Computed values

When GaVO4 in Pnc2 is calculated with PET-OMAD-S (machine-learned potential), the mean atomic volume is 9.8 A^3/atom.
We ran r²SCAN on Pd₃Cu₃Ga₂ in No. 47 and found that its mean atomic volume is 13.4 A^3/atom.
We ran PET-OMAD-S+D3(BJ) (machine-learned potential) on SiH8 in I-4m2 (at 0.5 GPa) and found that its mean atomic volume is 8.8 A^3/atom.
We ran MACE-MPA-0 (machine-learned potential) on Ba₃Sr₃Ir₃Al₂Ga in No. 8 (+1.6% uniaxial strain parallel to [010]) and found that its mean atomic volume is 35.6 A^3/atom.
We ran GGA-PBEsol on Zr₃Nb₃N₄O₆ in No. 38 and found that its mean atomic volume is 13.4 A^3/atom.
We ran PET-OMAD-S (machine-learned potential) on Ta₅W₃ in No. 123 (-0.8% uniaxial strain parallel to [001]) and found that its mean atomic volume is 16.8 A^3/atom.
When PdTl₂F₅ in No. 123 is calculated with GGA-PBEsol, the mean atomic volume is 18.8 A^3/atom.
We ran GGA-PBEsol on NpSi₂ (neptunium disilicide) in No. 15 (+3% biaxial strain parallel to (010)) and found that its mean atomic volume is 18.5 A^3/atom.
We ran PET-OMat-S (machine-learned potential) on MgCd3Te4 in I-42m (-1.5% biaxial strain in the (110) plane) and found that its mean atomic volume is 35.3 A^3/atom.
When YPt₃B₂ in No. 191 is calculated with r²SCAN, the mean atomic volume is 14.1 A^3/atom.
When Cd₆SnS₃Se₄ in No. 8 (+2% biaxial strain parallel to (001)) is calculated with PET-OMAD-S (machine-learned potential), the mean atomic volume is 22.2 A^3/atom.
When chalcopyrite silver gallium disulfide in No. 122 (+0.8% biaxial strain parallel to (100)) is calculated with r²SCAN, the mean atomic volume is 21.6 A^3/atom. Experimentally, unstrained AgGaS2 (I-42d) has a volume of 21.30 Å³/atom (diffraction).
When Mg2Zn3S2Se3 in Imm2 is calculated with WC, the mean atomic volume is 23.0 A^3/atom.
We ran rev-vdW-DF2 on PtNb2S6 in C2/m and found that its mean atomic volume is 19.3 A^3/atom.
We ran GGA-PBEsol on ScNb₄Fe₅ in No. 123 (-1.2% uniaxial strain parallel to [100]) and found that its mean atomic volume is 13.9 A^3/atom.
When Pb2STe in Cmmm is calculated with PET-OMat-S (machine-learned potential), the mean atomic volume is 31.1 A^3/atom.
We ran r²SCAN on LaMnGe in Pmmn (spins up-up-down-down) (remark: doubtful) and found that its mean atomic volume is 22.9 A^3/atom.
We ran MACE-MPA-0 (machine-learned potential) on TaWFe₄ in No. 164 and found that its mean atomic volume is 12.7 A^3/atom.
We ran SevenNet-0 (machine-learned potential) on La₄GeTeSe₂ in No. 139 and found that its mean atomic volume is 30.5 A^3/atom.
We ran PET-OMat-S (machine-learned potential) on Y₃Cu₄Al₂ in No. 12 and found that its mean atomic volume is 19.2 A^3/atom.
We ran GGA-PBEsol on Pt₂Zr₂O in No. 123 and found that its mean atomic volume is 15.6 A^3/atom.
We ran WC on Cd₃MgS₂Te₂ in No. 160 and found that its mean atomic volume is 29.1 A^3/atom.
When Co6PdCu in Pmm2 is calculated with PET-OMat-S (machine-learned potential), the mean atomic volume is 11.6 A^3/atom.
When Pr₂O₂Se (praseodymium oxyselenide) in No. 164 is calculated with MACE-MPA-0 (machine-learned potential), the mean atomic volume is 20.4 A^3/atom. Experiment gives it a volume of 19.57 Å³/atom (diffraction).